Calculations on LaFe2AsN in Cmcm with MACE-MPA-0 (machine-learned potential) yield a cell volume per atom of 14 Å³/atom.

Calculations on orthorhombic HfTa3 in Cmmm, no. 65 (ε = +3% along [001], all other strain components zero) with PBEsol yield a density of electronic states g(E) within roughly 0.2 eV on either side of the Fermi level of 1.528 states/eV per atom, a strain-induced change in total energy of 12.96 meV per atom and an axial stress under uniaxial loading (tensile positive) of 7.422 GPa.

With PBEsol, we obtain for tetragonal copper monoxide (CuO) in P42/mmc, no. 131 an incompressibility of 164 GPa.

With PBE0@PBE, we obtain for rock-salt silver monochloride a calculated band gap of 3.1 eV. When AgCl (Fm-3m) is measured, the band gap is 3.25 eV (4.2 K, optical absorption).

With MS2, we obtain for cubic lanthanum aluminium oxide in Pm-3m, no. 221 a cell volume per atom of 11 Å³/atom. When LaAlO3 (Pm-3m) is measured, the volume is 11.08 Å³/atom (diffraction).

With PBEsol, we obtain for hexagonal LaCu3Pt2 in P6/mmm, no. 191 (ε_[1-100] = -0.8%, uniaxial) a density of electronic states g(E) within roughly 0.2 eV on either side of the Fermi level of 0.271 states/eV per atom, a strain-induced change in total energy of 0.521 meV per atom and an axial stress under uniaxial loading (tensile positive) of -1.208 GPa.

With PBEsol, we obtain for SiZrCN in P4/mmm an incompressibility of 219 GPa.

Calculations on CsCl-type LiHg in Pm-3m with PBE (remark: without LO-TO splitting) yield a highest-frequency Γ mode without LO–TO splitting of 235 1/cm.

Calculations on ScAlO3 in R3m with PBEsol yield an incompressibility of 206 GPa. In experiments on ScAlO3 (orthorhombic perovskite, Pnma), the bulk modulus is 218 GPa (298 K).

With HSE06, we obtain for orthorhombic InMnO3 in Pnma, no. 62 a magnetic moment of 0.8 μ_B/atom.

Calculations on Ge3SiO8 in R-3 (+1.6% uniaxial strain along [1-100]) with MACE-MPA-0 (machine-learned potential) yield a cell volume per atom of 9 Å³/atom.

Calculations on a 2D form of iron dibromide (FeBr2) with WC yield a magnetic moment of 1.3 μ_B/atom.

With LDA, we obtain for rhombohedral Mn2Co4GeSb in R-3m, no. 166 ((0001) in-plane biaxial strain of -1%) a spin polarisation of the electronic states near the Fermi level of -28.92 %, a maximum local spin moment of 3.008 μ_B, a strain-induced change in total energy of 3.113 meV per atom and an average in-plane stress (σxx + σyy)/2 (tensile > 0) of -3.968 GPa.

With r²SCAN, we obtain for orthorhombic WMoO6 in Amm2, no. 38 ((001) in-plane biaxial strain of +1%) a cell volume per atom of 14 Å³/atom.

Calculations on PtNiSi2 in P21 (+3% biaxial strain in the (001) plane, other dimensions held) with PBEsol (remark: doubtful) yield a strain-induced change in total energy of 29.13 meV per atom.

Calculations on trigonal Cr3O in P-31c, no. 163 (ε = +2.4% along [0001], all other strain components zero) with PBEsol yield a density of electronic states g(E) within roughly 0.4 eV on either side of the Fermi level of 1.172 states/eV per atom and a strain-induced change in total energy of 6.716 meV per atom.

Calculations on SrPbTi2O6 in P4/mmm with LDA (VWN) yield a calculated band gap of 1.8 eV. As measured, Pb0.5Sr0.5TiO3 (alloy) has an optical gap of 3.55 eV (film).

Calculations on monoclinic RbLiMn3O6 in C2, no. 5 with PBEsol yield a cell volume per atom of 12 Å³/atom.

Calculations on a 2D form of InGaSe2 (uniaxial Δa/a0 = +2%, with a the shortest lattice vector) with PBEsol yield a lowest optical phonon frequency at Γ (imaginary shown as negative) of 43.87 1/cm.

With PBEsol, we obtain for YBa2Cu3O7 in Pmmm (+2.25% shear strain between [010] and [100]) a density of electronic states g(E) within roughly 0.4 eV on either side of the Fermi level of 0.313 states/eV per atom, a strain-induced change in total energy of 1.853 meV per atom and a τ of 2.024 GPa.

With PBEsol, we obtain for NaCu4Bi2 in R-3m a D_calc of 8.333 g/cm3, an average nearest-neighbour interatomic distance of 2.643 Å, a lattice parameter along the a axis of 4.221 Å, a lattice parameter c of 26.94 Å and an average distance from the Cu site to its first coordination shell of 2.770 Å.

Calculations on cubic yttrium palladium bismuthide (YPdBi) in F-43m, no. 216 (keeping the YNiBi lattice) with r²SCAN yield an incompressibility of 139 GPa.

With r²SCAN, we obtain for Cu2AlGaO4 in Imm2 (+1% biaxial strain in the (001) plane) (remark: doubtful) a direction-averaged hole mass mh (harmonic mean) of 6.935 m_0.

Calculations on IrCo2Ni in P4/mmm (at 16 GPa) with r²SCAN yield a density of electronic states g(E) within roughly 0.2 eV on either side of the Fermi level of 1.059 states/eV per atom, a mean Fermi speed of 3.128 10⁵ m/s, a spin polarisation of the electronic states near the Fermi level of -51.17 % and a maximum local spin moment of 1.973 μ_B.

Calculations on trigonal Hg3S2Se in P3m1, no. 156 with PBE yield an incompressibility of 47 GPa.

Calculations on orthorhombic CuBiSCl2 in Cmcm, no. 63 (ε_[100] = -2%, uniaxial) with LDA (remark: doubtful) yield a direction-averaged hole mass mh (harmonic mean) of 0.983 m_0.

With PBE, we obtain for monoclinic zinc pyroarsenate (Zn2As2O7) in C2/m, no. 12 ((010) in-plane biaxial strain of +1.2%) a cell volume per atom of 13 Å³/atom. In experiments on unstrained Zn2As2O7 (C2/c), the volume is 12.13 Å³/atom (240 K, diffraction).

With GLLB-SC, we obtain for ilmenite-type sodium metabismuthate (remark: doubtful) a direction-averaged hole mass mh (harmonic mean) of 3.909 m_0.

Calculations on Pb3Hf2O7 in I4/mmm with PBEsol yield a calculated band gap of 2.0 eV.

Calculations on trigonal Rb4PtPdC4 in P-3m1, no. 164 ((0001) in-plane biaxial strain of +3%) with revPBE yield a strain-induced change in total energy of 7.122 meV per atom and an average in-plane stress (σxx + σyy)/2 (tensile > 0) of 1.253 GPa.

Calculations on cubic LaFeO3 in Pm-3m with PBE yield a D_calc of 6.880 g/cm3, an average nearest-neighbour interatomic distance of 2.103 Å, a lattice parameter along the a axis of 3.884 Å and an average distance from the Fe site to its 6 nearest neighbors of 1.942 Å. As measured, LaFeO3 (orthorhombic perovskite, Pbnm setting, Pnma) has a density of 6.656 g/cm³ (X-ray density).

Calculations on a sheet of ZrSnTe4 with PBE yield an E_vac − EF of 5.1 eV.